Computed values

- Ti₅Co [R-3m, No. 166]: PET-OMat-S (machine-learned potential) formation enthalpy -0.1 eV per atom
- LiGaSe₂ (LGSe) [I-42d, No. 122], (110) facet, 6.2 Å thin film: r²SCAN calculated E_g (direct) 2.806 eV [measured: bulk LiGaSe2 (I-42d): band gap 3.4 eV (powder, optical band gap)]
- SrPd₂As₂ [P4/nmm, No. 129], (100) facet, 6.6 Å thin film: PET-OMAD-S (machine-learned potential) specific surface energy 0.8 J/m2
- Cr3Si-type Nb₃Sb, arsenic substitutional on antimony (As_Sb), 1 out of 8: PET-MAD-S 1.6 (machine-learned potential) ΔE_sub -0.2 eV